Calculated properties

1. FeSiO<sub>4</sub> in Cmcm, #63: r²SCAN+U volume per atom 10.5 Å³/atom
2. CSb7 in P2/m: r²SCAN+rVV10 volume per atom 28.2 Å³/atom
3. ReNaO<sub>3</sub> in P4/mbm, #127: HSE06 volume per atom 11.2 Å³/atom
4. In2TeSe5 in P1: r²SCAN+rVV10 volume per atom 29.4 Å³/atom
5. Mn<sub>4</sub>AsPo<sub>2</sub> in I4/mmm, #139: r2SCAN volume per atom 25.6 Å³/atom
6. TiInN<sub>2</sub> in P3, #143: r2SCAN volume per atom 12.8 Å³/atom
7. CrMgP<sub>4</sub>O<sub>12</sub> in C2/c, #15: r²SCAN+U volume per atom 12.1 Å³/atom
8. Mg15Mo4O21 in P63/mcm: r²SCAN+U volume per atom 10.1 Å³/atom
9. C15 TiFe2 in Fd-3m: r2SCAN volume per atom 13.3 Å³/atom; vs experiment: TiFe2 (P63/mmc): volume = 12.89 Å³/atom (diffraction)
10. SnCa<sub>2</sub>SiTe<sub>6</sub> in Pbam, #55: r2SCAN volume per atom 35.0 Å³/atom
11. Cu<sub>3</sub>LaSb<sub>2</sub> in P2<sub>1</sub>/m, #11: r²SCAN+rVV10 volume per atom 20.2 Å³/atom
12. CsKFe<sub>2</sub>VO<sub>9</sub>P in C2/m, #12: r²SCAN+U volume per atom 15.5 Å³/atom